MgAu4Sn (No. 216) | PBE | D_calc: 12.63 g/cc | mean distance to the closest neighbouring atom: 2.941 Å | a-axis length: 7.881 Å | mean bond length between the Au site and its 6 nearest neighbours: 2.786 Å
VNbC2 (R-3m) | PBEsol | DOS within ~0.4 eV of EF: 0.439 states/eV per atom
NbWMo2S8 (No. 156) | PBE+D3(BJ) | a-axis length: 3.186 Å | unit-cell edge length c: 24.02 Å | D_calc: 5.702 g/cc | mean distance to the closest neighbouring atom: 2.417 Å | minimum first-shell distance around S: 2.406 Å | longest S bond length in the first coordination shell: 2.442 Å
MgScLuGe2 (Cmmm) | SevenNet-l3i5 (machine-learned potential) | volume: 20 Å³ per atom
tetragonal lead titanium oxide (No. 99), +1% biaxial strain parallel to (001) | PBEsol | volume: 13 Å³ per atom [expt.: unstrained PbTiO3 (P4mm): volume = 12.67 Å³/atom (158 K, diffraction)]
cubic potassium hexabromotellurate | PBE | CBM effective mass: 0.40 m_0
InScAl2N4 (No. 156), P = 3 GPa | HSE06 | calculated band-gap energy: 2.7 eV
sinoite (disilicon dinitride oxide), uniaxially strained by +2% along [010] | HSE06@PBE | calculated Eg^dir: 6.357 eV
Ba5Bi3 (No. 193), uniaxially strained by -1% along [1-100] | WC (remark: doubtful) | DOS within ~0.4 eV of EF: 0.367 states/eV per atom
Sc2YInO6 (Cm) | PBEsol | CBM effective mass: 0.53 m_0
ordered HgS0.5Se0.5 (No. 160) | LDA | volume: 27 Å³ per atom
InBP2 (No. 156) | PET-MAD-S 1.6 (machine-learned potential) | volume: 18 Å³ per atom
SrBiSbO6 (P312), at 15 GPa | PBE+D3 (remark: doubtful) | direction-averaged hole mass mh (harmonic mean): 2.680 m_0
Hf5S3Se7 (Cm) | HSE06@PBE | calculated Eg^dir: 1.342 eV
CaH12O6Br2 (P321), -0.5% uniaxial strain along [0001] | HSE06@PBE | calculated Eg^dir: 5.453 eV
In5AlP4As2 (No. 8) | MACE-MPA-0 (machine-learned potential) | θD from elastic constants: 276.5 K